{"compound": "m-zirconia(001) surface", "system": "8.0 Å thick layer", "method": "DFT (PBEsol)", "ionization potential [eV]": 7.16}
{"compound": "monoclinic ordered PbS0.8Te0.2(010) surface", "space_group": "C2/m", "system": "8.6 Å thick layer", "method": "r2SCAN meta-GGA", "ionization potential [eV]": 4.90}
{"compound": "orthorhombic HfNbO4(010) surface", "space_group": "Pmmn", "system": "7.2 Å thick layer", "method": "DFT (PBE)", "ionization potential [eV]": 3.31}
{"compound": "zinc-blende magnesium selenide(110) surface", "space_group": "F-43m", "system": "10.5 Å thick layer", "method": "HSE06@PBE", "ionization potential [eV]": 6.85}
{"compound": "rhombohedral ordered AlP0.5Sb0.5(11-20) surface", "space_group": "R3m", "system": "4.1 Å thick layer", "method": "PBE0@PBE", "ionization potential [eV]": 6.30}
{"compound": "GeSb2Se4", "space_group": "R3m", "system": "sheet, 1 layer", "method": "r2SCAN meta-GGA", "remark": "doubtful", "ionization potential [eV]": 5.81}
{"compound": "W2MoS4Se2", "system": "Fe substituting for W (next to 6 S) in a sheet, 25% Fe", "method": "r2SCAN meta-GGA", "ionization potential [eV]": 5.15}
{"compound": "monoclinic AlGaS3(100) surface", "space_group": "C2/m", "system": "15.1 Å thick layer", "method": "DFT (PBE)", "ionization potential [eV]": 6.24}
{"compound": "3R-WS2", "space_group": "R3m", "system": "sheet, 3 layers", "method": "PBE+D3(BJ)", "remark": "doubtful", "ionization potential [eV]": 5.17, "experiment": "WS2 (R3m): ionisation energy 5.74 eV (film, 1 layer)"}
{"compound": "hexagonal AsBeNa(11-20) surface", "space_group": "P63/mmc", "system": "7.6 Å thick layer", "method": "HSEsol", "ionization potential [eV]": 5.03}
{"compound": "orthorhombic CGeSi2(100) surface", "space_group": "Pmn21", "system": "6.8 Å thick layer", "method": "DFT (PBEsol)", "ionization potential [eV]": 4.90}
{"compound": "zinc-blende GaAs", "space_group": "F-43m", "system": "(110) surface, 8.0 Å film", "method": "DFT-LDA", "ionization potential [eV]": 5.10, "experiment": "ionisation energy 5.4 eV (single crystal, (110) face, cleaved surface, photoelectric yield spectra)"}
{"compound": "rhombohedral ordered InSe0.5S0.5", "space_group": "R3m", "system": "2D sheet, 4 ML", "method": "r2SCAN+rVV10", "remark": "doubtful", "ionization potential [eV]": 6.12}
{"compound": "rhombohedral BiSbSnTe4", "space_group": "R3m", "system": "2D sheet, 2 ML", "method": "DFT-LDA", "remark": "doubtful", "ionization potential [eV]": 4.96}
{"compound": "tetragonal ordered Hf0.5Zr0.5O2(110) surface", "space_group": "I41/a", "system": "3.6 Å thick layer", "method": "DFT-LDA", "ionization potential [eV]": 6.50}
{"compound": "ordered In0.5Al0.5P", "system": "(11-20) slab, approximately 8 Å thick, {110} in cubic notation, with antimony replacing the outermost phosphorus", "method": "optB88-vdW", "ionization potential [eV]": 5.35}
{"compound": "orthorhombic AlAs2Ga2P(010) surface", "space_group": "Imm2", "system": "4.0 Å thick layer", "method": "HSE06@PBE", "ionization potential [eV]": 5.76}
{"compound": "rhombohedral ordered Mg0.5Cd0.5Te(11-20) surface", "space_group": "R3m", "system": "4.6 Å thick layer", "method": "DFT (PBEsol)", "ionization potential [eV]": 5.69}
{"compound": "orthorhombic ordered Sn0.5Si0.5O2(010) surface", "space_group": "P21212", "system": "9.8 Å thick layer", "method": "r2SCAN+rVV10", "ionization potential [eV]": 7.40}
{"compound": "InGaSeTe", "space_group": "P3m1", "system": "sheet, 1 layer", "method": "HSE06 hybrid DFT", "remark": "doubtful", "ionization potential [eV]": 5.88}
{"compound": "BiSb3Se3Te3", "space_group": "Cm", "system": "sheet, 1 layer", "method": "PBE0@PBE", "ionization potential [eV]": 5.70}
{"compound": "Bi3SbTe6", "system": "neutral vacancy on the Te sublattice (site 5 of 6) in a sheet, 20 atoms/cell", "method": "DFT-LDA", "remark": "doubtful", "ionization potential [eV]": 4.92}
{"compound": "monoclinic PdRuSi2(001) surface", "space_group": "P21", "system": "4.7 Å thick layer", "method": "HSE06 hybrid DFT", "ionization potential [eV]": 5.10}
{"compound": "alpha-tungsten trioxide(100) surface", "space_group": "P4/ncc", "system": "13.2 Å thick layer", "method": "DFT (PBE)", "ionization potential [eV]": 8.41}
{"compound": "rhombohedral BiLi2NbO6(11-20) surface", "space_group": "R-3", "system": "10.5 Å thick layer", "method": "r2SCAN meta-GGA", "ionization potential [eV]": 7.44}
{"compound": "In2AsSb", "space_group": "Pmn21", "system": "(100) surface, 4.5 Å film", "method": "PBE+D4", "ionization potential [eV]": 4.91}
{"compound": "alpha-quartz silica(0001) surface", "system": "9.1 Å thick layer", "method": "DFT (PBEsol)", "ionization potential [eV]": 8.40, "experiment": "SiO2 (amorphous): ionisation energy 9.4 eV"}
{"compound": "trigonal Al2GaP3(11-20) surface", "space_group": "P3m1", "system": "3.9 Å thick layer", "method": "PBE0@PBE", "ionization potential [eV]": 6.71}
{"compound": "orthorhombic ordered GaP0.5As0.5(100) surface", "space_group": "Pmn21", "system": "3.9 Å thick layer", "method": "DFT (PBE)", "ionization potential [eV]": 5.45}
{"compound": "trigonal Pb2S2SeSn(11-20) surface", "space_group": "P3m1", "system": "8.5 Å thick layer", "method": "WC", "ionization potential [eV]": 4.35}
{"compound": "chalcopyrite copper gallium diselenide(110) surface", "space_group": "I-42d", "system": "8.0 Å thick layer", "method": "rev-vdW-DF2", "ionization potential [eV]": 5.19}
{"compound": "trigonal silver aluminum telluride(11-20) surface", "space_group": "P3m1", "system": "6.6 Å thick layer", "method": "DFT (PBE)", "ionization potential [eV]": 5.13}